First-principles data

DFT (PBEsol) predicts that ordered In0.25Ga0.5Al0.25Sb [I-42m] has an arithmetic mean of the Voigt and Reuss shear moduli of 27.26 GPa, a polycrystalline Young's modulus (Hill) of 69.15 GPa, an elastic stiffness coefficient c11 of 74.79 GPa, an elastic stiffness coefficient c12 of 36.85 GPa, an elastic stiffness coefficient c13 of 37.05 GPa and an elastic stiffness coefficient c33 of 76.15 GPa.
DFT-LDA predicts that ordered In0.5Al0.5P0.5Sb0.5 [P222_1] has a hole effective mass (harmonic mean over directions) of 0.126 mₑ, an arithmetic mean of the Voigt and Reuss shear moduli of 31.36 GPa, a polycrystalline Young's modulus (Hill) of 80.84 GPa, a Poisson's ratio (Voigt–Reuss–Hill average) of 0.289 and an estimated Vickers hardness (empirical correlation) of 4.735 GPa.
As measured, KZrF5 (P-1) has a volume of 13.64 Å³/atom (293 K, diffraction). r2SCAN+SOC predicts that KZrF5 [Immm] has an average volume per atom of 20.2 Å3/atom.
Experiment gives SrTe (rock-salt, Fm-3m) a density of 4.83 g/cm³. r2SCAN meta-GGA gives SrTe [P6_3/mmc] a density of 4.673 g/cc, an avg. NN distance rNN of 3.372 angstrom, a cell parameter a of 4.665 angstrom, a unit-cell parameter c of 8.114 angstrom and a closest interatomic contact involving strontium of 3.372 angstrom.
PET-OMAD-S (machine-learned potential) gives Ba2AgAu4Bi3 [P-4m2] an average volume per atom of 26.9 Å3/atom.
SCAN+rVV10 gives MgWPt2 [P4/mmm] an average volume per atom of 14.9 Å3/atom.
rVV10 predicts that Re2MoS5Te [Cm] has an average volume per atom of 19.7 Å3/atom.
Experimentally, unstrained Ni0.75Mn0.25 (Pm-3m) has a saturation moment per atom of 1.02 μB (atomically ordered). HSE06 hybrid DFT predicts that L12 MnNi3 [Pm-3m] (+2% uniaxial strain along [001]) has a magnetic moment per atom of 1.47 μB/atom.
MACE-MPA-0 (machine-learned potential) gives ZnAlAsS [R3m] (-1.2% biaxial strain in the (0001) plane) an E(ε) − E(0) of 2.831 meV atom⁻¹ and a direction-averaged in-plane stress σip (positive for tension) of -1.746 GPa.
DFT (PBEsol) gives K2HfH6 [P-62m] (remark: without LO-TO splitting) a maximum zone-center phonon frequency (no LO-TO splitting) of 1406 1/cm.
r2SCAN+rVV10 predicts that GaSnSe3 [P-31m] ((0001) biaxial strain, ε∥ = +1.5%, ε⊥ = 0) (remark: doubtful: the gap is so narrow that the bands may be crossed or inverted) has a theoretical minimum vertical band gap of 0.652 eV.
r2SCAN meta-GGA gives SrNiSnN [P4/nmm] a density of 6.291 g/cc, an avg. NN distance rNN of 2.289 angstrom, a cell parameter a of 3.839 angstrom, a unit-cell parameter c of 9.994 angstrom and a Sn-site bond distance averaged over the first neighbor shell of 2.043 angstrom.
DFT (PBEsol) predicts that HfIn3N4 [Pm-3m] (ε_biax = +1.6% in the (110) plane) (remark: without LO-TO splitting) has a maximum zone-center phonon frequency (no LO-TO splitting) of 468 1/cm.
DFT (PBEsol) predicts that ordered W2Al0.25Ga0.75 [Immm] (remark: doubtful: the average over energy may be far from the value at the Fermi level itself, and can even change the other way) has a density of states within about 0.4 eV of the Fermi energy of 0.647 states/eV per atom.
r2SCAN meta-GGA gives SnSi7 [R3] (+4.5% biaxial strain in the (0001) plane) a cell parameter a of 10.13 angstrom, a unit-cell parameter c of 5.651 angstrom, a density of 3.125 g/cc, an avg. NN distance rNN of 2.413 angstrom, a d_min(Si–first shell) of 2.348 angstrom and a d_max from Si to its first coordination shell of 2.690 angstrom.
DSH+SOC predicts that Pb3MgSe2Te2 [R3m] (+2% biaxial strain in the (10-10) plane, other dimensions held) has a theoretical energy band gap of 0.54 eV.